Simulation summary

ZrSe2Br2 (C2/m) was studied in r²SCAN+D3(BJ), where its lowest optical phonon at the zone centre (negative if imaginary) equals 53.27 cm⁻¹. delta-Pd2Al3 was studied in PBEsol, where its lowest optical phonon at the zone centre (negative if imaginary) equals 147.2 cm⁻¹. Cd1 Ni4 Yb1 (F-43m, no. 216) (-3% biaxial strain in the (111) plane) was studied in PBEsol, where its volume equals 13 Å³ per atom. Within PET-MAD-S 1.6+D3(BJ) (machine-learned potential), fluorite-type SrCl2 (Fm-3m, no. 225) is found to have a volume of 28 Å³ per atom. In the lab, it shows a volume of 28.23 Å³/atom (diffraction).